## Cu3O4 in C2/m
r2SCAN+rVV10 results
formation energy: -0.62 eV per atom

## SnB6O4N4 in C2
r2SCAN meta-GGA results
formation energy: -1.72 eV per atom

## CoCuSb2 in P-3m1
r2SCAN meta-GGA results
formation energy: 0.00 eV per atom

## LiAl2NbO6 in R3
r2SCAN meta-GGA results
formation energy: -2.99 eV per atom

## IrLuOSe2 in P-3m1
vdW-DF-cx results
formation energy: -1.57 eV per atom

## La2Pt4Bi in P4/mmm
DFT (PBE) results
formation energy: -0.91 eV per atom

## Mo2CdAgF16 in P-1
r2SCAN+U results
formation energy: -2.31 eV per atom

## NbO2Cl in P21/m
r2SCAN+rVV10 results
formation energy: -2.52 eV per atom

## SnNaCsTe5 in I4/mcm
r2SCAN meta-GGA results
formation energy: -0.61 eV per atom

## GdKGeS4 in P21
r2SCAN+rVV10 results
formation energy: -1.46 eV per atom

## FeNaPO5 in P1
r2SCAN+U results
formation energy: -2.05 eV per atom

## Cu3Lu3Sb4 in I-43d
r2SCAN+rVV10 results
formation energy: -0.73 eV per atom

## LiBO2 in P21/c, no spin
r2SCAN+rVV10 results
formation energy: -2.57 eV per atom
experiment: LiBO2 (P21/c): formation enthalpy = -246.7 kcal/mol (298 K)

## SnF2 in I4mm
optB86b-vdW results
formation energy: -2.30 eV per atom
experiment: SnF2 (C2/c): formation enthalpy = -672.1 kJ/mol, or -2.322 eV per atom (at 298 K, by solution calorimetry)

## TaLiN2 in P3m1
r2SCAN meta-GGA results
formation energy: -1.20 eV per atom

## Sb2Te3 in I4/m
r2SCAN+D4 results
formation energy: 0.02 eV per atom
experiment: Sb2Te3 (rhombohedral, R-3m): formation enthalpy = -56.5 kJ/mol, or -0.117 eV/atom (298 K)

## Fe3Mn5Cs4As8 in C222
r2SCAN meta-GGA results
formation energy: -0.56 eV per atom

## SrLaVO4 in I4mm
r2SCAN+U results
formation energy: -3.22 eV per atom

## InCa2AgSe4 in Cmmm
r2SCAN+rVV10 results
formation energy: -1.37 eV per atom

## CuLuCsSe3 in Cmcm
r2SCAN+rVV10 results
formation energy: -1.37 eV per atom

## PdBaKAs in Pnma
r2SCAN meta-GGA results
formation energy: -0.82 eV per atom

## LaMnO3 in Pnma
r2SCAN meta-GGA results
formation energy: -3.01 eV per atom
experiment: formation enthalpy = -1425 kJ/mol (298.15 K, experimental standard enthalpy)

## InPt2ScLu in P4/mbm
r2SCAN meta-GGA results
formation energy: -1.16 eV per atom

## CrF2 in Pbca
r2SCAN+U results
formation energy: -2.69 eV per atom
experiment: CrF2 (monoclinic, P21/c): formation enthalpy = -754 kJ/mol

## FeMn3Sb4 in Cmce
r2SCAN meta-GGA results
formation energy: -0.13 eV per atom

## TcNbSrKO6 in P4/nmm
r2SCAN meta-GGA results
formation energy: -2.62 eV per atom

## Pb2ThKrO4 in P4/mmm
r2SCAN+rVV10 results
formation energy: -2.19 eV per atom

## Fe4ScSi2 in Pnnm
r2SCAN meta-GGA results
formation energy: -0.39 eV per atom

## RhAgRb2F6 in Fm-3m
r2SCAN meta-GGA results
formation energy: -2.27 eV per atom

## vacancy-ordered double perovskite Cs2TeBr6
r2SCAN meta-GGA results
formation energy: -1.25 eV per atom

## AlSbO2F4 in P21/c
r2SCAN meta-GGA results
formation energy: -2.77 eV per atom

## HfLa2O5 in P21/m
DFT (PBE) results
formation energy: -3.47 eV per atom